In experiments on unstrained In2Ge2O7 (C2/m), the band gap is 4.43 eV.
Task: estimate the HSE06 result for monoclinic In2Ge2O7 (+4.5% shear strain between [001] and [010]).
Answer: computed smallest direct gap 3.869 eV, orientationally averaged effective hole mass (harmonic average) 1.362 m_0, E(ε) − E(0) 5.818 meV per atom and σ_shear 3.185 GPa

Q: What does MVS give for Rb3TaSeTe3 [R3m]?
A: The computed VBM–CBM gap is 2.10 eV.

Q: What does PBEsol give for ordered Ba0.5Ca0.5RuO3 [Pmn21]?
A: The mean density of states in a window of roughly ±0.4 eV centred on EF is 0.813 states/eV per atom.

Q: What does HSE06 give for Mg2Ge5ZnO8 [P4mm] (on the lattice of Mg2Sn5ZnO8)?
A: The computed smallest direct gap is 2.224 eV.

Q: What does PBEsol+SOC give for TiFe2In [P4/mmm]?
A: The net magnetization is 0.26 Bohr magnetons per atom.

Q: What does HSE06 give for HfGeO4 [I-4m2] (on the lattice of TiGeO4)?
A: The computed smallest direct gap is 6.370 eV, the shear modulus (VRH average) is 36.91 GPa, the Hill-averaged Young's modulus is 106.5 GPa, the elastic constant C11 is 523.6 GPa, the elastic constant C12 is 215.2 GPa and the elastic constant C13 is 248.9 GPa.

Q: What does r2SCAN give for Sr2Au3AlGe4 [P-4m2]?
A: The a-axis length is 4.363 angstrom, the unit cell dimension c is 11.14 angstrom, the mass density is 8.485 g cm⁻³, the average nearest-neighbor distance ⟨dNN⟩ is 2.746 angstrom, the minimum distance from Al to its nearest neighbors is 2.657 angstrom and the longest center-to-vertex distance in the Al coordination polyhedron is 2.657 angstrom.

Task: estimate the rVV10 result for C4H10N2O2 [Pnma] (+1.6% biaxial strain in the (100) plane).
Answer: computed VBM–CBM gap 4.12 eV

Task: estimate the DSH result for Rb2MgMnF6 [P4/mmm] (+0.5% biaxial strain in the (001) plane) (remark: not the ground state).
Answer: max. atomic spin moment ms 4.724 μB

Q: What does LDA give for RuNi3Al4 [P4/mmm]?
A: The mean density of states in a window of roughly ±0.2 eV centred on EF is 0.464 states/eV per atom.

Q: What does r2SCAN give for PdGe2 [Cmce]?
A: The longest center-to-vertex distance in the Ge coordination polyhedron is 2.663 angstrom.

Task: estimate the HSE06 result for LaOs2Ga2C [P4/mmm].
Answer: frequency of the lowest Γ-point optical mode (negative values denote imaginary frequencies) 91.35 cm^-1

Experimentally, CoPd (alloy, Fm-3m) at ambient pressure has a saturation moment per atom of 1.165 μB (magnetic induction).
Q: What does PBEsol give for CoPd [R-3m] (at 12 GPa)?
A: The net magnetization is 1.06 Bohr magnetons per atom.

Task: estimate the PBEsol+SOC result for Ag2CuIn [P4/mmm].
Answer: mean density of states in a window of roughly ±0.2 eV centred on EF 0.294 states/eV per atom

Q: What does r2SCAN give for Hg2SiTe4 [I-42m]?
A: The formation enthalpy is -0.17 eV/atom.

Q: What does PBEsol give for Na3LaCl6 [R3]?
A: The formation enthalpy is -2.06 eV/atom.

Task: estimate the PBEsol result for Mn2Co3Ge [P-3m1].
Answer: mean density of states in a window of roughly ±0.2 eV centred on EF 0.347 states/eV per atom, DOS spin polarization near EF 99.80 %, max. atomic spin moment ms 2.904 μB, E_MCA (positive: easy axis, negative: easy plane) 0.019 meV per atom, E_MCA/V (easy axis positive) 0.265 MJ/m³ and orbital moment of the most magnetic element 0.012 μB

Q: What does SevenNet-0+D3(BJ) (machine-learned potential) give for ordered CdAlSi0.5Ge0.5O4F [C2] (remark: without LO-TO splitting)?
A: The highest phonon wavenumber at q = 0 (without LO–TO splitting) is 909 cm^-1.

Task: estimate the r2SCAN result for ordered Ta0.5Nb0.5W3 [P4/mmm] (+2% biaxial strain in the (001) plane).
Answer: volume 16.8 Å3/atom

Q: What does PET-OMat-S (machine-learned potential) give for YCrPt6 [P4/mmm]?
A: The volume is 16.3 Å3/atom.

Task: estimate the PBEsol result for Ca2PbO3 [P-3m1].
Answer: elastic constant C13 71.17 GPa, elastic constant C33 197.5 GPa, elastic constant C44 66.18 GPa, Poisson's ratio (Voigt–Reuss–Hill average) 0.257, longitudinal acoustic velocity (polycrystalline average) 5.549 km/s and S-wave velocity of the polycrystalline material 3.173 km/s

Task: estimate the MACE-MPA-0 (machine-learned potential) result for Al2BiSbO8 [Immm].
Answer: formation enthalpy -2.04 eV/atom

Q: What does r2SCAN give for epsilon-W2C (+0.8% uniaxial strain along [0001])?
A: The mean density of states in a window of roughly ±0.2 eV centred on EF is 0.556 states/eV per atom, the E(ε) − E(0) is 0.818 meV per atom and the uniaxial tensile stress (negative in compression) is 2.740 GPa.

Experiment gives SiP (Cmc21) at ambient pressure a volume of 20.64 Å³/atom (293 K, diffraction).
Q: What does HSE06 give for SiP [Pnnm] (at 8 GPa)?
A: The volume is 16.1 Å3/atom.